{"compound": "ZnO", "method": "DFT (LDA)", "electronic permittivity": 5.08, "experiment": "electronic permittivity 3.7 (optical frequencies)"}
{"compound": "monoclinic La₂Ti₂O₇", "method": "hybrid DFT (HSE06)", "electronic permittivity": 4.71}
{"compound": "K2NiF4-type Sr₂TiO₄", "method": "DFT (PBEsol)", "electronic permittivity": 5.03, "experiment": "electronic permittivity 4.5 (powder, infrared reflectivity fit)"}
{"compound": "PbHfO3", "space_group": "Pbam", "method": "DFT (r2SCAN)", "electronic permittivity": 5.48}
{"compound": "cubic SrF₂", "system": "single point on the r2SCAN geometry", "method": "r2SCAN with independent particles and r2SCAN's gap", "electronic permittivity": 2.23, "experiment": "electronic permittivity 2.07 (fluorite, 80 K)"}
{"compound": "calciotantite (CaTa₄O₁₁)", "method": "r2SCAN0", "electronic permittivity": 4.16}
{"compound": "InI", "space_group": "Cmcm", "system": "on the r2SCAN+rVV10 structure", "method": "DFT (PBEsol)", "remark": "on the structure from r²SCAN+rVV10", "electronic permittivity": 10.2, "experiment": "electronic permittivity 7.7"}
{"compound": "BaGd₂ZnO₅", "space_group": "Pnma, No. 62", "method": "revPBE", "electronic permittivity": 4.77}
{"compound": "Sr2YTaO6", "space_group": "P21/c", "method": "DFT (r2SCAN)", "electronic permittivity": 4.03}
{"compound": "BaGa₂Si₂O₈", "space_group": "C2/c, No. 15", "method": "r2SCANh", "electronic permittivity": 2.62}
{"compound": "orthorhombic perovskite NdScO₃", "system": "single point on the r2SCAN geometry", "method": "r2SCAN with independent particles and HSE06's gap", "electronic permittivity": 4.13}
{"compound": "perovskite KMgF3", "space_group": "Pm-3m", "method": "DFT (LDA)", "electronic permittivity": 2.16, "experiment": "electronic permittivity 1.85 (single crystal, infrared reflectivity at room temperature)"}
{"compound": "Mg₃(BO₃)₂", "space_group": "Pnnm, No. 58", "method": "RPBE", "electronic permittivity": 2.86}
{"compound": "zinc-blende ZnSe", "space_group": "F-43m", "method": "r2SCAN+D3", "electronic permittivity": 6.39, "experiment": "electronic permittivity 5.7"}
{"compound": "Bi₃FeMo₂O₁₂", "space_group": "C2/c, No. 15", "system": "crystal structure from r2SCAN with D4 dispersion", "method": "hybrid DFT (HSE06)", "remark": "on the structure from r²SCAN+D4", "electronic permittivity": 5.15}
{"compound": "GaN", "method": "hybrid DFT (HSE06)", "electronic permittivity": 5.13, "experiment": "electronic permittivity 5.35 (wurtzite, high-frequency)"}